Computed values

When Co4 Ni1 Pt3 Ti4 W4 (No. 71) is calculated with PBEsol, the atomic volume is 14 Å3/atom.
When P2 Ru4 Y1 (No. 136) is calculated with LDA, the density of electronic states g(E) within roughly 0.4 eV on either side of the Fermi level is 0.772 states/eV per atom.
When a (100) film of Ca2Au2Al (about 15 Å thick (on the ordered crystal's own axes), with Hg for the outermost Au) is calculated with N12, the density of electronic states g(E) within roughly 0.2 eV on either side of the Fermi level is 0.564 states/eV per atom.
We ran HSE06 on a neutral vacant In site (Va_{In}) (next to 3 Ca and 6 Mg) in Ca1 In1 Mg1 (No. 157) (27-atom supercell) and found that its density of electronic states g(E) within roughly 0.4 eV on either side of the Fermi level is 0.449 states/eV per atom.
We ran LDA on the Cs1 F5 Pb2 (100) surface (No. 139) (d_slab = 11.8 Å) (remark: doubtful: the cell's symmetry or starting geometry may have kept it from a lower structure) and found that its E_vac − E_VBM is 5.1 eV.
When the Ir2 Rh1 (0001) surface (No. 164) (d_slab = 13.2 Å) is calculated with HSE06 (remark: doubtful: it includes the strain energy of another functional's geometry), the surface energy is 2.6 J/m².
When the H1 O1 Se1 Y1 (100) surface (No. 11) (d_slab = 5.1 Å) is calculated with HSE06, the surface energy is 0.5 J/m².
When a Cd-for-Ag substitution (Cd_{Ag}) in Ag1 Mg4 Sr1 Zn2 (No. 166) (1-in-4 replacement) is calculated with LDA (remark: doubtful: it includes the strain energy of another functional's geometry), the substitutional energy is 0.3 eV.
We ran GFN1-xTB (tight binding) on Cl substituting for Se in TaMo3S6Se2 (P-6m2) (1 in 8) (remark: doubtful: it relaxed to a cell whose proportions differ from the given one's by over 8%) and found that its density of electronic states g(E) within roughly 0.4 eV on either side of the Fermi level is 0.183 states/eV per atom.
When Ga3 Rh1 (No. 136) is calculated with PBEsol, the atomic volume is 17 Å3/atom. Measurements on Ga3 Rh1 (Cmc21) find a volume of 15.56 Å³/atom (diffraction).
When a neutral Y antisite on the Pd site (Y_{Pd}) (next to 4 Ca and 8 Pd) in Ca1 Pd6 Y1 (No. 123) (32-atom supercell) is calculated with r2SCAN, the density of electronic states g(E) within roughly 0.4 eV on either side of the Fermi level is 0.389 states/eV per atom.
When Al2 O6 Sc1 Y1 (No. 31) is calculated with SevenNet-0 (machine-learned potential), the atomic volume is 10 Å3/atom.